First-principles data

- Cu6MgGe (Cmmm), P4/mmm order: PET-OMat-S (machine-learned potential) volume 13.0 Å³/atom
- CrNbPt6 (P-6m2): r2SCAN meta-GGA volume 15.3 Å³/atom
- C3Ta2W2 (C2/m): HSE06 hybrid DFT volume 11.6 Å³/atom
- Hf5S4 (I4/m): GGA-PBEsol volume 19.0 Å³/atom
- CoCuTiZn (F-43m): HSE06 hybrid DFT volume 13.3 Å³/atom
- Ca2Rh3Ti (R-3m): GGA-PBEsol volume 17.8 Å³/atom
- Mo2Se8SnW (P3m1): r²SCAN+D3(BJ) volume 21.7 Å³/atom
- Cu2ZnSnS4 (Ama2): r2SCAN meta-GGA volume 20.0 Å³/atom; vs experiment: Cu2ZnSnS4 (I-4): volume 20.02 Å³/atom (293 K, diffraction)
- T′-lanthanum cuprate (I4/mmm): GGA-PBEsol volume 14.0 Å³/atom; vs experiment: La2CuO4 (Cmce): volume 13.63 Å³/atom (diffraction)
- BC2Ru3Sc6Zn3 (C2/m): GGA-PBEsol volume 15.8 Å³/atom
- Nb3Pd12Ti (P-3m1): r2SCAN meta-GGA volume 15.2 Å³/atom
- ordered ZnS0.6Se0.4 (Cm): SevenNet-0 (machine-learned potential) volume 21.5 Å³/atom